## Ni4Cd3Ge3 [P2/m]
PET-OMat-S (machine-learned potential) results
volume: 16.1 Å³/atom

## NaYSe2 [R-3m, rhombohedral], constrained to the NaYS2 lattice
PBE0@PBE results
theoretical band gap: 3.17 eV

## cubic KNbO3, biaxial ε∥ = -2%, (001) plane
GGA-PBEsol results
volume: 12.3 Å³/atom
experiment: unstrained KNbO3 (P4mm): volume = 12.98 Å³/atom (diffraction)

## ZrHfO4 [P-4m2]
optB88-vdW results
remark: without LO-TO splitting
highest zone-center phonon frequency: 642 cm-1

## wurtzite CdSe [P6_3mc, hexagonal], +2.25% shear, axes [11-20] and [1-100]
bond-order (force field) results
lowest optical phonon at the zone centre (negative if imaginary): 53.39 cm⁻¹

## TiNbRu2 [Pmma, orthorhombic], biaxial ε∥ = +2%, (001) plane
GGA-PBE results
volume: 15.6 Å³/atom

## Mg2ZnO3 [P-3m1, trigonal], ε = +3% along [0001], all other strain components zero
LDA results
mean electron effective mass: 0.29 m_e

## GaTe, sheet
HSE06 results
theoretical band gap: 2.11 eV

## Ti3Nb3Al2C4 [P-3m1, trigonal]
r²SCAN results
formation energy: -0.83 eV/atom

## La2Si2O7 [P2_1/m, monoclinic]
GGA-PBEsol results
mean electron effective mass: 0.72 m_e

## Ga2PAs [P3m1]
LDA results
elastic Debye temperature: 383.8 K

## t-HfO2
HSE06@PBE results
theoretical band gap: 6.46 eV
experiment: HfO2 (phase not stated): band gap = 5.6 eV

## Ir2Si [P63/mmc], at 20 GPa
MACE-MPA-0 (machine-learned potential) results
remark: without LO-TO splitting
highest zone-center phonon frequency: 378 cm-1

## Hg2SeS [P-4m2], -3.6% biaxial strain in the (100) plane, other dimensions held
SevenNet-l3i5 (machine-learned potential) results
remark: without LO-TO splitting
highest zone-center phonon frequency: 243 cm-1

## AuTlTe2 [I-4m2], -1.5% biaxial strain in the (001) plane
MACE-MPA-0 (machine-learned potential) results
energy relative to the unstrained cell: 0.338 meV/atom
mean in-plane stress, positive in tension: -0.104 GPa

## TiSiC2 [P3m1]
GGA-PBE results
bulk modulus: 180 GPa

## Mo2S3Te [P3m1, trigonal], (0001) plane strained biaxially by -4.5%, remaining dimensions unchanged
vdW-DF2 results
hole mass (harmonic mean over directions): 0.878 m_e

## cubic TaN
GGA-PBE results
density of states within about 0.2 eV of the Fermi level: 0.382 states/eV per atom
mean Fermi velocity: 10.02 10⁵ m/s
shear modulus (Hill average): 106.2 GPa
Young's modulus (Hill average): 287.8 GPa
elastic constant C11: 704.3 GPa
elastic constant C12: 143.9 GPa
experiment: TaN (hcp): Young's modulus = 575.6 GPa

## Sn3S4Se2 [P3m1, trigonal], biaxial ε∥ = +2.4%, (0001) plane
LDA results
remark: doubtful: it includes the strain energy of another functional's geometry
energy relative to the unstrained cell: 17.30 meV/atom

## Hf2Nb2CN3 [Pm]
PET-OMat-S (machine-learned potential) results
remark: without LO-TO splitting
highest zone-center phonon frequency: 682 cm-1

## ringwoodite (Mg2SiO4)
PBEsol+D3(BJ) results
static dielectric constant: 7.7
experiment: Mg2SiO4 (forsterite, orthorhombic, Pnma): static permittivity = 6.2

## CsRbI2 [P-3m1, trigonal]
r²SCAN results
theoretical smallest direct gap: 4.380 eV

## WMo3N4 [P-6m2, hexagonal]
GGA-PBEsol results
lattice constant a: 2.837 Å
lattice constant c: 11.35 Å
density: 11.08 g/cm³
mean distance to the nearest neighbour: 2.144 Å
shortest distance from Mo to its first shell of neighbours: 2.138 Å
longest distance from Mo to its first shell of neighbours: 2.226 Å

## SnGeSeTe, sheet, +3% uniaxial strain along a shortest lattice vector, other dimensions held
HSE06@PBE results
theoretical band gap: 1.20 eV